Computed values

LDA+SOC run on rhombohedral ZrLi2TeO6 (R3), biaxially strained by -1.6% in the (0001) plane finished: electron effective mass = 0.84 electron masses
DFT-PBEsol run on Ni (Fm-3m) finished: magnetic moment = 0.62 μB per atom; vs experimental value: saturation moment per atom = 0.61 μB (fcc, 0 K)
DFT (r2SCAN) run on CoFeO4, 2D sheet, in-plane ε_xx = ε_yy = +4% finished: magnetic moment = 0.50 μB per atom
PET-OMat-S (machine-learned potential) run on trigonal GeBi2Sb2Se7 (P3m1) (remark: doubtful: it includes the strain energy of another functional's geometry) finished: formation energy = -0.29 eV per atom
rev-vdW-DF2 run on Ru2Cl5Br (Amm2), +3% biaxial strain in the (001) plane, other dimensions held (remark: doubtful) finished: energy relative to the unstrained cell = 9.725 meV/atom
SevenNet-0 (machine-learned potential) run on tetragonal Ni7Co2Fe3 (P-4m2), biaxially strained by +2.4% in the (001) plane finished: volume = 11.2 Å³ per atom
PBE+D3(BJ) run on trigonal ordered VSnS3.5Se0.5 (P3m1) finished: volume = 19.9 Å³ per atom
DFT-PBEsol run on hexagonal LaCl3 finished: volume = 25.8 Å³ per atom
PBE+D3 run on Mg2ZnCdO4 (P-4m2), +2% uniaxial strain along [110] (remark: doubtful) finished: hole mass (harmonic mean over directions) = 0.702 m_e
DFT (r2SCAN) run on monoclinic Hf3NbO8 (P2/m) (remark: doubtful) finished: density of states within about 0.4 eV of the Fermi level = 0.234 states/eV per atom
DFT-PBE run on In5AlN6 (R3), -2.4% biaxial strain in the (0001) plane finished: computed band gap = 0.16 eV
DFT (r2SCAN) run on Re2AgIn (P4/mmm), on the lattice of Re2AgAl finished: mean distance to the nearest neighbour = 2.679 Å, mean distance from the In site to its 8 nearest neighbours = 2.753 Å
GFN1-xTB (tight binding) run on monoclinic CoMo2S4 (C2/m), biaxially strained by -2.25% in the (010) plane finished: volume = 15.6 Å³ per atom; vs experimental value: unstrained CoMo2S4 (C2/m): volume = 15.82 Å³/atom (diffraction)
MACE-MPA-0 (machine-learned potential) run on monoclinic ZrHf2SiS8 (Cm) (remark: without LO-TO splitting) finished: highest zone-center phonon = 433 cm⁻¹
MACE-MPA-0 (machine-learned potential) run on Hf3ZrO8 (Amm2) finished: formation energy = -3.64 eV per atom
optB88-vdW run on monoclinic GaInYSb3 (C2/m) finished: density of states within about 0.4 eV of the Fermi level = 0.510 states/eV per atom
DFT-PBE run on trigonal In6PAs3Sb2 (P3m1), (0001) biaxial strain, ε_∥ = -3.6%, ε_⊥ = 0 finished: energy relative to the unstrained cell = 32.64 meV/atom, mean in-plane stress, positive in tension = -4.770 GPa
PBE+D3(BJ) run on monoclinic ordered NbW0.5Mo0.5S4 (Cm) (remark: doubtful) finished: density of states within about 0.4 eV of the Fermi level = 0.430 states/eV per atom
RPBE run on tetragonal Hf2Ge (I4/mcm), biaxially strained by -1% in the (001) plane finished: computed band gap = 0.00 eV; vs experimental value: unstrained Hf2Ge (I4/mcm): band gap = 0 eV (metallic, no gap)
DFT (r2SCAN) run on orthorhombic TaBiSr2O6 (Amm2), under 3 GPa pressure finished: computed band gap = 1.27 eV
DFT-PBEsol run on cubic V2AlO4, starting space group Imma (remark: not the ground state; doubtful) finished: formation energy = -2.42 eV per atom
revPBE+D3(BJ) run on rock-salt NaBr (Fm-3m) finished: electron effective mass = 0.33 electron masses
Tersoff (force field) run on rhombohedral ordered Ge0.2Si0.8 (R-3m), biaxially strained by -1.5% in the (0001) plane finished: volume = 20.1 Å³ per atom
PBE+D3(BJ) run on rhombohedral MoS2, ε_[11-20] = +1.2%, uniaxial finished: computed band gap = 0.76 eV
DFT (r2SCAN) run on Hf4P2TeSe3Cl2, 2D sheet finished: computed smallest direct gap = 0.354 eV
DFT-PBEsol run on Hf2ZrTiO8 (P-42m), -3% uniaxial strain along [110], other dimensions held finished: computed band gap = 3.32 eV
WC run on GeSi7 (P-43m) (remark: doubtful: it includes the strain energy of another functional's geometry) finished: formation energy = 0.01 eV per atom
WC run on HfZrSi2O8 (I-4m2), at 5 GPa finished: volume = 10.6 Å³ per atom
PBE+D3(BJ) run on Si2GeO6 (C222) finished: electron effective mass = 0.55 electron masses
r2SCAN+rVV10 run on tetragonal ordered Mg0.5Cd0.5CuO2 (P4mm) finished: lattice constant a = 3.893 Å, lattice constant c = 6.689 Å, density = 5.370 g/cm³, mean distance to the nearest neighbour = 1.987 Å, shortest distance from Mg to its first shell of neighbours = 1.948 Å, longest distance from Mg to its first shell of neighbours = 1.948 Å
DFT-PBEsol run on trigonal GeSi2 (P3m1) finished: computed band gap = 0.44 eV
DFT-PBEsol run on rhombohedral MgGeN2 (R3m), under 5 GPa pressure finished: computed band gap = 0.31 eV; vs experimental value: MgGeN2 (Pna21): band gap = 4.28 eV (film, optical transmittance)